DFT results

| Compound | Symmetry | System | Theory | Remark | Result | measured |
|---|---|---|---|---|---|---|
| BeSe | P-3m1 | - | M06-SX | - | calculated smallest direct gap 5.470 eV; direction-averaged hole mass m<sub>h</sub> (harmonic mean) 0.453 m0 | BeSe (zincblende, F-43m): smallest direct gap = 5.5 eV (direct gap at zone centre) |
| Li<sub>2</sub>MgI<sub>4</sub> | #65 | - | r2SCAN | - | calculated smallest direct gap 4.195 eV | - |
| Sr<sub>2</sub>ZnPBi | #36 | at 2 GPa | HSE12 | - | calculated smallest direct gap 0.564 eV | - |
| Pb3Sn3S4Se2 | P3m1 | -3% uniaxial strain along [11-20] | r2SCAN | doubtful: the cells may differ in a second way, such as a distortion that only some of them made, so their differences needn't come from the stated change | calculated smallest direct gap 0.244 eV | - |
| C<sub>6</sub>H<sub>3</sub>I<sub>2</sub>NSe<sub>3</sub> | #2 | -1.5% uniaxial strain along [010] | HSE06+D3 | - | calculated smallest direct gap 0.990 eV; energy difference ΔE with respect to the unstrained lattice 0.164 meV/atom; σ (uniaxial, tension positive) -0.122 GPa | - |
| K<sub>2</sub>CP<sub>2</sub> | #139 | - | HSE06 | doubtful: it relaxed to a cell whose proportions differ from the given one's by over 8% | calculated smallest direct gap 2.390 eV | - |
| ordered Cs<sub>2</sub>SrCl<sub>2</sub>I<sub>0.5</sub>Br<sub>1.5</sub> | #38 | - | HSE06 | - | calculated smallest direct gap 5.279 eV; median energy of optical transitions 10.19 eV | - |
| wurtzite ZnO | P63mc | +2.25% shear strain between [11-20] and [1-100] | HSE06 | - | calculated smallest direct gap 2.445 eV; direction-averaged hole mass m<sub>h</sub> (harmonic mean) 0.758 m0; energy difference ΔE with respect to the unstrained lattice 0.880 meV/atom; shear component of the stress tensor 1.024 GPa | unstrained ZnO (P63mc): band gap = 3.44 eV (0 K); unstrained ZnO (wurtzite, P63mc): hole mass = 0.59 m_e (single value) |
| C<sub>2</sub>F<sub>6</sub>Se | #11 | at 3 GPa | r2SCAN0 | - | calculated smallest direct gap 5.401 eV | - |
| C24H16S2 | P21 | at 1 GPa | HSE06+D3(BJ) | doubtful: the cell isn't fully relaxed | calculated smallest direct gap 2.414 eV | - |
| AlBN<sub>2</sub> | #156 | - | GW (G₀W₀@r2SCAN) | - | calculated smallest direct gap 6.917 eV | - |
| NaSnAs | #186 | - | r2SCAN | - | calculated smallest direct gap 0.845 eV | smallest direct gap = 0.76 eV (powder, diffuse reflectance) |
| KMg<sub>4</sub>PAs<sub>2</sub> | #123 | at 4 GPa | HSE06 | - | calculated smallest direct gap 1.558 eV; direction-averaged hole mass m<sub>h</sub> (harmonic mean) 0.532 m0 | - |
| Na2MgSnCl6 | R3 | - | evGW0@r2SCAN | - | calculated smallest direct gap 5.938 eV | - |
| C<sub>10</sub>H<sub>10</sub>Cl<sub>2</sub>HgN<sub>6</sub>O<sub>2</sub> | #2 | at 3 GPa | HSE06+D3(BJ) | - | calculated smallest direct gap 3.255 eV; direction-averaged hole mass m<sub>h</sub> (harmonic mean) 1.415 m0 | - |
| WSeTe | - | sheet | HSE06@PBE | - | calculated smallest direct gap 1.765 eV | - |
| Ba<sub>4</sub>SO<sub>3</sub> | #215 | - | MS-B86bl | - | calculated smallest direct gap 2.837 eV | - |
| KLiCrO4 | I-4 | +2% biaxial strain in the (001) plane | HSE03 | - | calculated smallest direct gap 4.395 eV | - |
| AgZnGaS<sub>3</sub> | #8 | +2% biaxial strain in the (001) plane | HSE06 | - | calculated smallest direct gap 1.884 eV | - |
| HfSe<sub>2</sub>I<sub>2</sub> | #2 | - | HSE06+D3 | - | calculated smallest direct gap 2.138 eV | - |
| Fe2TeSeS2 | Pm | +3% biaxial strain in the (100) plane, other dimensions held | HLE17 | doubtful: the gap is so narrow that the bands may be crossed or inverted | calculated smallest direct gap 0.286 eV | - |
| InS (indium(II) sulfide) | #58 | +1% uniaxial strain along [001] | HSE06 | - | calculated smallest direct gap 2.653 eV; direction-averaged hole mass m<sub>h</sub> (harmonic mean) 0.692 m0; energy difference ΔE with respect to the unstrained lattice 0.559 meV/atom; σ (uniaxial, tension positive) 0.652 GPa | unstrained InS (Pnnm): smallest direct gap = 2.44 eV (single crystal, 300 K, optical measurements) |
| ordered NbReS<sub>3.5</sub>Te<sub>0.5</sub> | #6 | - | HSE06+D3 | - | calculated smallest direct gap 1.644 eV | - |
| Ga<sub>3</sub>Al<sub>4</sub>P<sub>6</sub>As | #160 | +3.6% biaxial strain in the (0001) plane, other dimensions held | HSE06 | - | calculated smallest direct gap 2.060 eV; energy difference ΔE with respect to the unstrained lattice 29.78 meV/atom; mean in-plane stress (negative in compression) 6.540 GPa | - |